Task: estimate the PET-OMAD-S (machine-learned potential) result for N3Nb2Ta (space group Pmn21, no. 31).
Answer: atomic volume 10.7 Å³ per atom

Task: estimate the SevenNet-0 (machine-learned potential) result for TiZrO4 (space group R-3m) (at 9 GPa).
Answer: atomic volume 10.0 Å³ per atom

Q: What does r2SCAN+D3(BJ) give for W2Mo2S7Se (space group P3m1) (at 1.5 GPa)?
A: The atomic volume is 17.7 Å³ per atom.

Q: What does LDA give for GeSc2Se2Te2 (space group Imm2, no. 44) (-2% biaxial strain in the (001) plane)?
A: The atomic volume is 23.7 Å³ per atom.

When unstrained La2LiO6Ru (P21/c) is measured, the volume is 12.20 Å³/atom (diffraction).
Task: estimate the GGA-PBE result for double perovskite La2LiO6Ru (-0.75% biaxial strain in the (010) plane).
Answer: atomic volume 12.6 Å³ per atom

Task: estimate the optB88-vdW result for AlCNbTi (space group P-6m2, no. 187) (P-6m2 order with 0% unlike pairs).
Answer: atomic volume 14.4 Å³ per atom

Task: estimate the r²SCAN result for C2N2Nb3Ti (space group P3m1, no. 156) (-0.5% biaxial strain in the (0001) plane).
Answer: atomic volume 10.9 Å³ per atom

Q: What does SevenNet-l3i5 (machine-learned potential) give for LiLu2Pt (space group Fm-3m, no. 225) (+0.8% uniaxial strain along [001])?
A: The atomic volume is 20.5 Å³ per atom.